DFT (r2SCAN) gives Al₅N₂PAs₂ in R3m, No. 160 (pressure: 8 GPa) an a of 3.518 angstrom, a c-axis length of 44.28 angstrom, a ρ_calc of 3.607 g/cm³, a mean nearest-neighbour distance of 2.088 angstrom, a minimum first-shell distance around Al of 1.856 angstrom and a longest center-to-vertex distance in the Al coordination polyhedron of 2.357 angstrom.

DFT-PBEsol gives BiMoN₃ in Cmcm, No. 63 an a of 3.534 angstrom, a lattice parameter b of 13.16 angstrom, a c-axis length of 6.091 angstrom, a ρ_calc of 8.134 g/cm³ and a mean nearest-neighbour distance of 1.932 angstrom.

hybrid DFT (HSE06) gives Li₄ZrS₄ in I4̄2m, No. 121 an a of 6.007 angstrom, a c-axis length of 10.99 angstrom, a ρ_calc of 2.071 g/cm³ and a mean nearest-neighbour distance of 2.437 angstrom.

DFT (r2SCAN) gives BeZnSe₂ in P4̄m2, No. 115 an a of 3.812 angstrom, a c-axis length of 5.467 angstrom, a ρ_calc of 4.855 g/cm³ and a mean nearest-neighbour distance of 2.308 angstrom.

DFT (r2SCAN) predicts that ScHf₂B₆ in P6/mmm, No. 191 has an a of 5.432 angstrom, a c-axis length of 3.490 angstrom, a ρ_calc of 8.692 g/cm³ and a mean nearest-neighbour distance of 2.044 angstrom.

DFT (r2SCAN) gives Ca₂Pd₂CoNiP₄ in C222, No. 21 an a of 5.674 angstrom, a lattice parameter b of 9.583 angstrom, a c-axis length of 5.681 angstrom, a ρ_calc of 5.747 g/cm³ and a mean nearest-neighbour distance of 2.458 angstrom.

DFT (r2SCAN) predicts that hexagonal WN in P6̄m2, No. 187 has an a of 2.857 angstrom, a c-axis length of 2.900 angstrom, a ρ_calc of 16.03 g/cm³, a mean nearest-neighbour distance of 2.196 angstrom and an average distance d_avg from N to the 6 nearest atoms of 2.196 angstrom. Experiment gives WN (P-6m2) a = 2.893, c = 2.826 Å (hexagonal, WC type (Bh), possibly oxygen-containing) and a density of 15940 kg/m³ (hexagonal).

DFT (r2SCAN) gives Sr3Ca3CoCu2Al3 in Cm (at 1 GPa) an a of 7.399 angstrom, a lattice parameter b of 12.75 angstrom, a c-axis length of 7.927 angstrom, a ρ_calc of 3.031 g/cm³, a mean nearest-neighbour distance of 2.783 angstrom and a minimum first-shell distance around Sr of 3.234 angstrom.

hybrid DFT (HSE06) gives Cs₂LiAlCl₆ in Fm3̄m, No. 225 an a of 10.15 angstrom, a ρ_calc of 3.252 g/cm³, a mean nearest-neighbour distance of 2.638 angstrom, a minimum first-shell distance around Al of 2.353 angstrom and a longest center-to-vertex distance in the Al coordination polyhedron of 2.353 angstrom.

DFT (r2SCAN) predicts that Al3P2As in P-4m2 has an a of 3.919 angstrom, a c-axis length of 16.60 angstrom, a ρ_calc of 2.837 g/cm³, a mean nearest-neighbour distance of 2.394 angstrom, a minimum first-shell distance around Al of 2.379 angstrom and a longest center-to-vertex distance in the Al coordination polyhedron of 2.437 angstrom.

DFT (r2SCAN) gives AgAlS2 in P3m1 an a of 3.512 angstrom, a c-axis length of 6.848 angstrom, a ρ_calc of 4.516 g/cm³ and a mean nearest-neighbour distance of 2.409 angstrom. As measured, it has a = 3.5, c = 6.84 Å (diffraction). As measured, AgAlS2 (chalcopyrite, I-42d) has a density of 3.94 g/cm³.

DFT (r2SCAN) predicts that LaAgOSe in P4/nmm, No. 129 has an a of 4.129 angstrom, a c-axis length of 9.420 angstrom, a ρ_calc of 7.068 g/cm³, a mean nearest-neighbour distance of 2.582 angstrom, a minimum first-shell distance around O of 2.392 angstrom and a longest center-to-vertex distance in the O coordination polyhedron of 2.392 angstrom. Measurements on it find a = 4.125, c = 9.3 Å.